Calculations on the (010) surface of Zr2NbN3 in Immm (9.1 Å film) with PBEsol yield a workfunction of 2.72 eV. Calculations on Se substituting for N (site 4 of 6) in HfZr4TiN6 in Cm (8.33% Se) with PBE yield a N(E) within ~0.4 eV of EF of 0.342 states/eV per atom. With PBE, we obtain for a neutral sulfur antisite on the selenium site (site 1 of 2) in Nb₂S₃Se in P3m1, no. 156 (36-atom cell, from the pure elements) (remark: doubtful: it includes the strain energy of another functional's geometry) an energy of formation of -0.47 eV. Calculations on a 2D form of MoSTe in P6₃mc, no. 186 (2 layers) with r²SCAN+rVV10 (remark: doubtful) yield a workfunction of 3.34 eV. As measured, the (110) surface of ZnS (F-43m) has an electron affinity of 3.8 eV ((110) face, photoemission ionisation energy minus band gap). With LDA, we obtain for the zinc-blende ZnS(110) surface in F4̄3m, no. 216 (5.7 Å film) an E_vac − E_CBM of 3.93 eV. Calculations on the neutral barium vacancy in Ba₂CaWO₆ (barium calcium tungstate) in I4/m, no. 87 (40-atom cell) with PBEsol yield a net magnetic moment of the simulation cell (spin only) of 2 Bohr magnetons and a maximum local spin moment of 0.122 Bohr magnetons. With r²SCAN, we obtain for the (11-20) surface of BaNa2S2 in P-3m1 (6.8 Å film) a surface energy of 0.60 J m-2. With AM05, we obtain for P substituting for Si (next to 4 Sn) in SiSn in R3m (25% P) a N(E) within ~0.4 eV of EF of 0.199 states/eV per atom. With PBE, we obtain for Ga substituting for Sn in Sr2TiSnO6 in I4/m (1 in 4) (remark: doubtful) a net magnetic moment of the simulation cell (spin only) of 0.451 Bohr magnetons and a maximum local spin moment of 0.039 Bohr magnetons. Calculations on the Bi₃Sb(010) surface in Cm, no. 8 (4.5 Å film) with PBEsol (remark: doubtful: it includes the strain energy of another functional's geometry) yield a surface energy of 0.32 J m-2. As measured, GeTe (R3m) has an electron affinity of 4.2 eV (2e+20 carriers per cm³, from Al-Al2O3-GeTe junction, tunnelling). Calculations on the α-germanium telluride(112̄0) surface (22.9 Å film) with optB86b-vdW yield an E_vac − E_CBM of 4.32 eV. Calculations on a neutral Si-on-Pt antisite in PtNiSi2 in Pmn21 (32-atom cell) with r²SCAN yield a N(E) within ~0.4 eV of EF of 0.327 states/eV per atom.